Simulation summary

1. scheelite-type YAsO<sub>4</sub> [I4<sub>1</sub>/a]: r²SCAN volume 12 Å³/atom [observed: YAsO4 (I41/amd): volume = 12.40 Å³/atom (diffraction)]
2. Al2SnTe [I-42d]: Boltzmann equation in r²SCAN+rVV10 share of the lattice thermal conductivity that is tunnelling between modes at 300 K by the Boltzmann equation in r2SCAN 1.00 %, ratio of the best direction's lattice thermal conductivity to the worst's at 300 K by the Boltzmann equation in r2SCAN 1.16, lattice thermal conductivity in its worst direction at 300 K by the Boltzmann equation in r2SCAN 16.60 W/(m K), mean width of the phonons, as a share of their frequency, at 300 K by the Boltzmann equation in r2SCAN 0.70 %, mean lattice thermal conductivity in r2SCAN with dispersion forces at 300 K 18.4 W/(m K)
3. CuCr<sub>2</sub>O<sub>4</sub> [I4<sub>1</sub>/amd]: HSE06 calculated least direct gap 2.23 eV, density 5.45 g/cm³, energy above competing phases -6 meV/atom [observed: density = 5.4 g/cm³ (tetragonal spinel)]
4. Na<sub>5</sub>AlO<sub>4</sub> [Pbca]: r²SCAN0 static dielectric constant 8